1. KCr4Mn3O12 (Im-3, #204): PBE+U lattice parameter a 7.474 angstrom
2. Mn2Cu2GeSb (Pmm2, #25): DFT (PBEsol) lattice parameter a 3.731 angstrom, b lattice parameter 3.834 angstrom, length of lattice vector c 6.151 angstrom, density 8.142 g cm⁻³, average nearest-neighbour interatomic distance 2.525 angstrom, shortest Cu nearest-neighbour distance 2.514 angstrom
3. LaMnZn2 (P4/mmm), no spin: DFT (PBEsol) lattice parameter a 3.147 angstrom, length of lattice vector c 6.953 angstrom, density 7.829 g cm⁻³, average nearest-neighbour interatomic distance 2.657 angstrom
4. IrNi3Si8 (R-3m, #166), +2.4% biaxial strain parallel to (0001): DFT (PBE) lattice parameter a 4.003 angstrom, length of lattice vector c 37.56 angstrom, density 5.669 g cm⁻³, average nearest-neighbour interatomic distance 2.372 angstrom, shortest Ir nearest-neighbour distance 2.457 angstrom, distance from Ir to its farthest first-shell neighbor 2.460 angstrom
5. delafossite YCuO2 (R-3m, #166), uniaxially strained by +0.5% along [0001]: DFT (PBEsol) lattice parameter a 3.505 angstrom, length of lattice vector c 17.02 angstrom, density 5.074 g cm⁻³, average nearest-neighbour interatomic distance 1.925 angstrom, shortest Cu nearest-neighbour distance 1.811 angstrom, distance from Cu to its farthest first-shell neighbor 1.811 angstrom [lab value: unstrained YCuO2 (delafossite, R-3m): a = 3.533, c = 17.136 Å]
6. CoCuSbP (P3m1, #156), +1% biaxial strain parallel to (11-20): DFT (PBE) lattice parameter a 3.709 angstrom, length of lattice vector c 5.481 angstrom, density 7.073 g cm⁻³, average nearest-neighbour interatomic distance 2.377 angstrom, shortest Co nearest-neighbour distance 2.269 angstrom, distance from Co to its farthest first-shell neighbor 2.595 angstrom
7. CoSn2Si (Cmce): DFT (PBE) lattice parameter a 16.49 angstrom, b lattice parameter 5.982 angstrom, length of lattice vector c 5.993 angstrom
8. cubic perovskite SrTaO3 (Pm-3m, #221): DFT (PBEsol) lattice parameter a 4.023 angstrom, density 8.075 g cm⁻³, average nearest-neighbour interatomic distance 2.178 angstrom [lab value: SrTaO3 (Pm-3m): a = 4.05 Å (film, 74 nm, FFT of cross-sectional TEM image)]
9. GeSi2O6 (C222), -2% uniaxial strain along [001]: DFT (PBE) lattice parameter a 5.234 angstrom, b lattice parameter 9.234 angstrom, length of lattice vector c 5.610 angstrom, density 2.753 g cm⁻³, average nearest-neighbour interatomic distance 1.646 angstrom, average transverse strain 0.867 %
10. Ag2ThN2 (P-3, #147), P = 6 GPa: r2SCAN meta-GGA lattice parameter a 6.665 angstrom, length of lattice vector c 5.905 angstrom, density 10.43 g cm⁻³, average nearest-neighbour interatomic distance 2.234 angstrom, avg. NN distance at the Ag site (2 neighbors) 2.345 angstrom
11. rutile-type CrO2: r2SCAN meta-GGA lattice parameter a 4.418 angstrom, length of lattice vector c 2.919 angstrom, density 4.896 g cm⁻³, average nearest-neighbour interatomic distance 1.892 angstrom [lab value: a = 4.421 Å (rutile), density 4.9 g/cm³]
12. ScCuOTe (Pmm2, #25): DFT (PBE) lattice parameter a 3.961 angstrom, b lattice parameter 4.099 angstrom, length of lattice vector c 4.569 angstrom, density 5.644 g cm⁻³, average nearest-neighbour interatomic distance 2.204 angstrom
13. Co3Sn2O8 (P21/c, #14): PBE+U lattice parameter a 6.222 angstrom, b lattice parameter 5.590 angstrom, length of lattice vector c 9.365 angstrom, β (conventional cell) 93.20 °
14. LuLaIr6B4 (P6/mmm, #191): DFT (PBE) lattice parameter a 5.472 angstrom, length of lattice vector c 6.375 angstrom, density 15.17 g cm⁻³, average nearest-neighbour interatomic distance 2.381 angstrom, shortest B nearest-neighbour distance 2.216 angstrom, distance from B to its farthest first-shell neighbor 2.272 angstrom
15. CoFeN2 (P-4m2, #115), +1.6% biaxial strain parallel to (001): DFT (PBEsol) lattice parameter a 3.004 angstrom, length of lattice vector c 4.119 angstrom, density 6.378 g cm⁻³, average nearest-neighbour interatomic distance 1.814 angstrom, shortest Fe nearest-neighbour distance 1.807 angstrom, distance from Fe to its farthest first-shell neighbor 1.807 angstrom
16. GeS, sheet: r2SCAN meta-GGA lattice parameter a 3.533 angstrom, b lattice parameter 4.678 angstrom, average nearest-neighbour interatomic distance 2.407 angstrom, vertical height h between the lowest and highest atoms 2.608 angstrom